formula & space group & system & experiment & functional & remark & result \\
\hline
La2Ni2GeSi(11-20) surface & P-6m2, #187 & 4.1 Å thick & - & DFT-PBEsol & - & DOS within ~0.2 eV of E_F 1.429 states/eV per atom \\
intermetallic Sr5InGa5 & P-6m2, #187 & substitutional Ca on the Sr site (5-fold site), substituted fraction x = 1/15 & - & optB88-vdW & doubtful: it includes the strain energy of another functional's geometry & energy of substitution 0.0 eV \\
L12 VIr3(311) surface & - & 3.4 Å thick & - & hybrid DFT (HSE06) & - & calculated energy band gap 0.0 eV \\
manganese iron nickel arsenide (Mn8FeNi3As4) & P-43m, #215 & - & - & PET-OMat-S (machine-learned potential) & - & formation energy from the elements -0.1 eV atom⁻¹ \\
cadmium gallium bismuth sulfide (CdGa4Bi4S) & Cm, #8 & neutral Bi monovacancy (site 3 of 4), supercell size: 30 atoms & - & DFT-PBEsol & - & calculated HOMO-LUMO energy gap ΔE_HL 0.000 eV \\
Cr2Al & P-3m1 & (10-10) surface, 14.1 Å film & - & hybrid DFT (HSE06) & doubtful: it includes the strain energy of another functional's geometry & surface energy σ 3.7 J/m² \\
ilmenite ZnSnO3 & - & substitutional As on the Zn site, substituted fraction x = 1/8 & - & r²SCAN+rVV10 & - & energy of substitution 4.0 eV \\
ZrTeS4 & P2/m, #10 & sheet, 1-layer slab & - & r²SCAN+rVV10 & - & valence band maximum below the vacuum level 6.2 eV \\
Tl2CdGeS4(100) surface & I-42m, #121 & 3.8 Å thick & - & DFT-PBEsol & - & valence band maximum below the vacuum level 5.6 eV \\
lithium iron oxide (LiFeO3) & R-3, #148 & neutral Li-on-Fe antisite, 40-atom cell, chemical potentials of the pure elements & - & DFT-PBEsol & - & energy of formation 4.8 eV \\
titanium ruthenium oxide (TiRu3O8) & P2/m, #10 & neutral O monovacancy (site 4 of 4), supercell size: 48 atoms & - & DFT-PBEsol & - & DOS within ~0.4 eV of E_F 0.636 states/eV per atom \\
barium calcium sulfide (Ba2CaS3) & Immm, #71 & - & - & PET-MAD-S 1.6 (machine-learned potential) & - & G_H 30.43 GPa; Young's modulus (Voigt–Reuss–Hill average) 75.58 GPa; VRH Poisson's ratio 0.242; longitudinal sound speed in the polycrystalline material 4.836 km/s; transverse elastic wave velocity in the polycrystal 2.822 km/s; Debye temperature from elastic wave velocities 300.7 K \\
intermetallic Ca3Mg2Al7 & - & (100) film, ≈14-Å-thick layer with the outermost Al substituted by Cd, indices in the ordered crystal's lattice basis & - & SCAN+rVV10 & doubtful: a label or description may not fit the structure that was computed & DOS within ~0.2 eV of E_F 0.449 states/eV per atom \\
intermetallic Mg4IrCu(110) surface & P4/mmm, #123 & 9.1 Å thick & - & vdW-DF & - & calculated energy band gap 0.0 eV \\
Mg2PN3 & Cmc21 & Sb substituting for Mg, 12.5% Sb & undoped Mg2PN3 (Cmc21): band gap = 5.3 eV (powder, N K-edge X-ray emission and absorption spectroscopy) & DD-RSH-CAM & - & calculated largest eigenvalue gap in the neighborhood of the Fermi level 2.346 eV; calculated HOMO-LUMO energy gap ΔE_HL 2.346 eV; net μ_spin per cell 1 μB; largest local spin magnetic moment μ_spin 0.171 μB \\
BaPtCu & P-6m2 & La substituting for Ba, 1 in 8 & - & DFT-PBEsol & - & energy of substitution -0.7 eV \\
ordered PbS0.5Se0.5(010) surface & Fmmm, #69 & 15.0 Å thick & - & hybrid DFT (HSE06) & - & electron affinity χ 3.4 eV \\
tantalum vanadium oxide (TaVO5) & Pnma, #62 & - & a = 11.86, b = 5.516, c = 6.928 Å (diffraction, on the paper's own axes) & hybrid DFT (HSE06) & - & a 11.87 Å; b-axis length 5.535 Å; unit-cell edge length c 6.964 Å \\
chalcopyrite AgAlS2 & - & substitutional Cd on the Ag site, substituted fraction x = 1/8 & - & DFT (r2SCAN) & - & a 5.781 Å; unit-cell edge length c 10.34 Å; average distance from the dopant site to its 4 nearest neighbors 2.666 Å; lattice volume change on a per-atom basis 1.670 % \\
RhBr3 & C2/m & sheet, 2 layers & - & r²SCAN+D3(BJ) & doubtful & m_e* 3.25 m₀ \\
GeGaSbSe & P3m1 & - & - & PET-OMAD-S+D3(BJ) (machine-learned potential) & doubtful: it relaxed to a cell whose proportions differ from the given one's by over 8% & elastic stiffness constant C44 25.31 GPa; VRH Poisson's ratio 0.244 \\
intermetallic Ni2Co5Ru3 & Amm2, #38 & - & - & SevenNet-l3i5 (machine-learned potential) & - & G_H 80.21 GPa; Young's modulus (Voigt–Reuss–Hill average) 217.6 GPa; highest Γ-point phonon frequency of the simulation cell 305.9 cm^-1; energy relative to the composition-weighted average of NiRu4 and NiCo4 in their I4/mmm forms 56.55 meV atom⁻¹; VRH Poisson's ratio 0.356; longitudinal sound speed in the polycrystalline material 5.943 km/s \\
WSiC2(11-20) surface & R3m, #160 & 7.7 Å thick & - & DFT (r2SCAN) & - & calculated energy band gap 0.0 eV \\
ζ-V4C3(11-20) surface & - & 7.2 Å thick & - & DFT (r2SCAN) & - & work function φ 3.9 eV \\
ordered Ge2.5Si4.5C & Pm, #6 & - & - & SCAN0 & - & calculated largest eigenvalue gap in the neighborhood of the Fermi level 0.249 eV; calculated HOMO-LUMO energy gap ΔE_HL 0.249 eV \\
titanium vanadium nickel silicide (TiV2NiSi2) & R-3m, #166 & (11-20) facet, 7.4 Å thick & - & hybrid DFT (HSE06) & - & DOS within ~0.2 eV of E_F 0.429 states/eV per atom \\
intermetallic YbCu4Al8 & Immm, #71 & neutral Al monovacancy (14-fold site), supercell size: 26 atoms & - & DFT (r2SCAN) & doubtful & DOS within ~0.4 eV of E_F 0.767 states/eV per atom \\
Ga7P4AsSb2 & Cm, #8 & neutral Li interstitial, supercell size: 28 atoms & - & DFT (r2SCAN) & - & maximum change in position of a host atom 0.112 Å \\
intermetallic Pd5Au7 & - & (100) film, ~13 Å thick ({10-12} of the parent hexagonal lattice), outermost Au replaced by Cd & - & hybrid DFT (HSE06) & - & work function φ 4.7 eV \\
Mo2V2S3Se5 & Pm & Cr substituting for Mo (next to 4 S and 2 Se), 1 in 4 & - & r²SCAN+rVV10 & - & a 5.658 Å; b-axis length 3.258 Å; unit-cell edge length c 12.60 Å; average distance from the dopant site to its 6 nearest neighbors 2.408 Å; lattice volume change on a per-atom basis 0.300 % \\
intermetallic Nb2MoCo(110) surface & P4/mmm, #123 & 8.9 Å thick & - & SCAN+rVV10 & - & DOS within ~0.2 eV of E_F 0.803 states/eV per atom; spin polarization P close to the Fermi level -1.63 %; largest local spin magnetic moment μ_spin 1.599 μB \\
intermetallic Ti3Ru2Fe & P4/mmm, #123 & - & - & r²SCAN+rVV10 & doubtful: the average over energy may be far from the value at the Fermi level itself, and can even change the other way & DOS within ~0.4 eV of E_F 0.315 states/eV per atom \\